First-principles data

Task: estimate the MACE-MPA-0 (machine-learned potential) result for HfRuCuSi2 (I-4m2) (+2.25% biaxial strain in the (001) plane, other dimensions held) (remark: without LO-TO splitting).
Answer: ω_max(Γ) 428 1/cm

Task: estimate the MACE-MPA-0 (machine-learned potential) result for YbPdAu₄ (F4̄3m, no. 216) (remark: without LO-TO splitting).
Answer: ω_max(Γ) 218 1/cm

Q: What does rVV10 give for PbGeCl₂I₂ (P1̄, no. 2) (remark: without LO-TO splitting)?
A: The ω_max(Γ) is 231 1/cm.

Q: What does r2SCAN give for RbGeSbBr₆ (P312, no. 149) (remark: without LO-TO splitting)?
A: The ω_max(Γ) is 187 1/cm.

Task: estimate the HSE06 result for Hf₃In₃Al₂ (P6̄2m, no. 189) (remark: without LO-TO splitting).
Answer: ω_max(Γ) 291 1/cm

Task: estimate the HSE06 result for MgIn₂SnAs₄ (I4̄2m, no. 121) (+1.5% (001) biaxial strain, out-of-plane dimension fixed) (remark: without LO-TO splitting).
Answer: ω_max(Γ) 273 1/cm

Q: What does PBEsol give for AgCu (I41/amd) (remark: without LO-TO splitting)?
A: The ω_max(Γ) is 210 1/cm.

Q: What does PBEsol give for β-gallium oxide (C2/m, no. 12) (remark: without LO-TO splitting)?
A: The ω_max(Γ) is 733 1/cm.
Measurements on Ga2O3 (C2/m) find a highest zone-centre phonon of 766.7 cm⁻¹ (β, 298 K, Ag(10), highest Raman-active mode).

Task: estimate the PBEsol result for Cu2InGaSe3S (P1) (remark: without LO-TO splitting).
Answer: ω_max(Γ) 315 1/cm

Q: What does r2SCAN give for Ga₅In₃As₈ (P3m1, no. 156) (remark: without LO-TO splitting)?
A: The ω_max(Γ) is 275 1/cm.

Task: estimate the PET-OMat-S (machine-learned potential) result for Cd₂PbS₂Te (P3m1, no. 156) (using the Cd₂HgS₂Te cell parameters) (remark: without LO-TO splitting).
Answer: ω_max(Γ) 295 1/cm

Task: estimate the r²SCAN+D3(BJ)-ATM result for Cd₂GeSiN₄ (I4̄, no. 82) (remark: without LO-TO splitting).
Answer: ω_max(Γ) 865 1/cm

Task: estimate the PBEsol result for Y₃Ru₂Ni (P4/mmm, no. 123) (remark: without LO-TO splitting).
Answer: ω_max(Γ) 216 1/cm

Task: estimate the SevenNet-0 (machine-learned potential) result for SbTeO (I4/mmm, no. 139) (remark: doubtful: it relaxed to a cell whose proportions differ from the given one's by over 8%; without LO-TO splitting).
Answer: ω_max(Γ) 316 1/cm

Task: estimate the PBEsol result for Heusler Co₂FeIn (remark: without LO-TO splitting).
Answer: ω_max(Γ) 246 1/cm

Task: estimate the PBEsol result for zinc-blende ZnTe (remark: without LO-TO splitting).
Answer: ω_max(Γ) 186 1/cm
Experimentally, it has a highest zone-centre phonon of 177 cm⁻¹ (zinc blende, single crystal, 300 K, off-resonance Raman).

Task: estimate the rVV10 result for nickel dioxide (P6₃mc, no. 186) (+1.5% (0001) biaxial strain, out-of-plane dimension fixed) (remark: doubtful: it relaxed to a cell whose proportions differ from the given one's by over 8%; without LO-TO splitting).
Answer: ω_max(Γ) 611 1/cm

Q: What does PBEsol give for SrZnPdGe2 (I-4m2) (remark: without LO-TO splitting)?
A: The ω_max(Γ) is 210 1/cm.

Task: estimate the r2SCAN result for HfTi₂AlB (P4/mmm, no. 123) (remark: without LO-TO splitting).
Answer: ω_max(Γ) 694 1/cm

Task: estimate the optB88-vdW result for TiMnRhSn (F4̄3m, no. 216) (remark: without LO-TO splitting).
Answer: ω_max(Γ) 231 1/cm

Q: What does HSE06 give for V4CuZn (P4/mmm) (remark: without LO-TO splitting)?
A: The ω_max(Γ) is 320 1/cm.

Task: estimate the PBEsol result for Cd₂MnS₃ (P6₃mc, no. 186) ((112̄0) biaxial strain, ε = +3%) (remark: not the ground state; without LO-TO splitting).
Answer: ω_max(Γ) 311 1/cm

Task: estimate the PBEsol result for Ca3Se2Te (P-3m1) (remark: without LO-TO splitting).
Answer: ω_max(Γ) 245 1/cm

Q: What does HSE06 give for WFe₃ (Pm3̄m, no. 221) (remark: doubtful: the cell isn't fully relaxed; without LO-TO splitting)?
A: The ω_max(Γ) is 325 1/cm.

Task: estimate the r2SCAN result for MgCdZn₂Te₄ (Amm2, no. 38) (remark: without LO-TO splitting).
Answer: ω_max(Γ) 269 1/cm

Q: What does MACE-MPA-0 (machine-learned potential) give for Ba₂CdAl₂O₆ (C2/m, no. 12) (remark: without LO-TO splitting)?
A: The ω_max(Γ) is 865 1/cm.

Q: What does PET-OMAD-S (machine-learned potential) give for InAl₄N₅ (Imm2, no. 44) (remark: without LO-TO splitting)?
A: The ω_max(Γ) is 762 1/cm.

Q: What does HSE06 give for Cu2Ga2SeTe3 (C2) (-1.2% biaxial strain in the (001) plane) (remark: without LO-TO splitting)?
A: The ω_max(Γ) is 232 1/cm.

Task: estimate the HSE06 result for tin dioxide (Pbca, no. 61) ((001) biaxial strain, ε = +1.5%) (remark: without LO-TO splitting).
Answer: ω_max(Γ) 733 1/cm
As measured, unstrained SnO2 (rutile, P42/mnm) has a highest zone-centre phonon of 777 cm⁻¹ (single crystal, B2g mode).

Q: What does PET-OMat-S (machine-learned potential) give for Zn₅NiO₆ (C2/m, no. 12) (remark: without LO-TO splitting)?
A: The ω_max(Γ) is 487 1/cm.

Task: estimate the PET-OMat-S (machine-learned potential) result for Sr₄SbCl₅ (Immm, no. 71) (remark: without LO-TO splitting).
Answer: ω_max(Γ) 188 1/cm

Q: What does r2SCAN give for Cs₂PbBr₄ (C2/m, no. 12) (remark: without LO-TO splitting)?
A: The ω_max(Γ) is 125 1/cm.